Calculations on the (11-20) facet of trigonal MgSiN2 in P3m1, #156 (10.8 Å slab) with PBEsol yield an IP of 4.60 eV. With LDA, we obtain for Al substituting for Si (site 1 of 2) in 4H-SiC in P63mc (under +1% of biaxial strain in the (0001) plane, 1 in 16) (remark: doubtful: it includes the strain energy of another functional's geometry) a substitution energy E_sub of 1.70 eV. With PBE, we obtain for FeB-type HfSi a DOS within ~0.4 eV of EF of 0.288 states/eV per atom. When GaS (P63/mmc) is measured, a = 3.59 Å and the density is 3.86 g/cm³ (hexagonal (lamellar)). With r²SCAN+D3(BJ), we obtain for beta-GaS in P6_3/mmc, #194 a lattice parameter along the a axis of 3.579 angstrom, a unit cell dimension c of 15.55 angstrom, a volumetric mass density of 3.919 g/cm³, a mean distance to the closest neighbouring atom of 2.326 angstrom and an average interlayer spacing of 7.777 angstrom. With LDA, we obtain for the (110) surface of CoNiAl2 in P4/mmm (10.2 Å film) (remark: doubtful: it includes the strain energy of another functional's geometry) a γ_surf of 2.11 J m⁻². With r²SCAN+D3(BJ), we obtain for a sheet of PbF4 in I4/mmm (1 layer) an IP of 11.09 eV. With r2SCAN, we obtain for the point defect Sb_{Sn} (site 2 of 2) in monoclinic SnGe4 (tin germanide) in Cm, #8 (1 of 6 replaced) (remark: doubtful: it includes the strain energy of another functional's geometry) a substitution energy E_sub of 0.65 eV. Calculations on the point defect V_{Si}^{×} in tetragonal HfSiSe in P4/nmm, #129 (calculated in a cell of 24 atoms) with optB88-vdW yield a calculated E_gap (HOMO-LUMO) of 0.000 eV. When Te (P3121) is measured, the ionisation energy is 4.9 eV (photoemission threshold). With WC, we obtain for the (0001) facet of trigonal Te (6.0 Å slab) an IP of 5.38 eV. Calculations on orthorhombic InAl2P2As in Imm2, #44 with PBEsol (remark: doubtful) yield a static dielectric constant κ of 12.2. As measured, Nb2N (P-31m) has a formation enthalpy of -255.6 kJ/mol (298.15 K, combustion bomb calorimetry). Calculations on beta-Nb2N in P-31m, #162 with PET-MAD-S 1.6 (machine-learned potential) yield an E_f of -1.04 eV atom⁻¹. With PBE+SOC, we obtain for the (0001) facet of hexagonal close-packed Lu (10.9 Å slab) a DOS within ~0.2 eV of EF of 2.208 states/eV per atom. With PBE, we obtain for rhombohedral InBNP in R3m, #160 a volume per atom of 14.2 Å3/atom. In experiments on NaBr (Fm-3m), the volume is 26.65 Å³/atom (305 K, diffraction). With PET-OMat-S (machine-learned potential), we obtain for rock-salt NaBr a volume per atom of 27.5 Å3/atom. Calculations on the point defect Zn_{Mn} in cubic Mg3MnNi2 intermetallic in Fd-3m, #227 (1 of 4 replaced) with PBEsol yield a lattice parameter along the a axis of 11.35 angstrom, a mean dopant-site bond length (CN = 6) of 2.454 angstrom and a per-atom volume change ΔV/V0 of 0.659 %. Calculations on orthorhombic Ca2GaSn intermetallic in Amm2, #38 with PBE yield a DOS within ~0.4 eV of EF of 0.388 states/eV per atom. With HSE06@PBE, we obtain for trigonal Mg3CdHg5Zn3S12 in P31m, #157 a calculated Eg of 1.78 eV. Calculations on tetragonal TiSiO4 in I4_1md, #109 with MACE-MPA-0 (machine-learned potential) yield an E_f of -2.92 eV atom⁻¹. With revTPSS, we obtain for the point defect Cl_{O} in tetragonal Cd2ZrO4 (cadmium zirconium oxide) in I4_1/amd, #141 (1 of 16 replaced) a calculated maximum gap around the Fermi energy of 1.687 eV and a calculated E_gap (HOMO-LUMO) of 0.000 eV. With HSE06@PBE, we obtain for trigonal SrGaSiH in P3m1, #156 a calculated minimum vertical band gap of 1.756 eV. Calculations on monoclinic Bi3SbPO4Cl in Cm, #8 with MACE-MPA-0 (machine-learned potential) (remark: doubtful: the cell and its end members may not have kept one structure) yield a mixing energy relative to Bi4PO4Cl and Sb4PO4Cl in the C2/m structure of -25.05 meV atom⁻¹. With PBE, we obtain for the (001) facet of monoclinic Ta2Nb2Mo2C3 (tantalum niobium molybdenum carbide) in C2/m, #12 (20.9 Å slab) a calculated Eg of 0.00 eV. Calculations on the point defect V_{Ga}^{×} in triclinic BeAgGaS3 (beryllium silver gallium sulfide) in P-1, #2 (calculated in a cell of 36 atoms) with PBE yield a calculated maximum gap around the Fermi energy of 1.062 eV and a calculated E_gap (HOMO-LUMO) of 0.000 eV. Calculations on the (010) facet of monoclinic Ag4SeTe in Pc, #7 (4.3 Å slab) with r2SCAN yield an IP of 5.24 eV.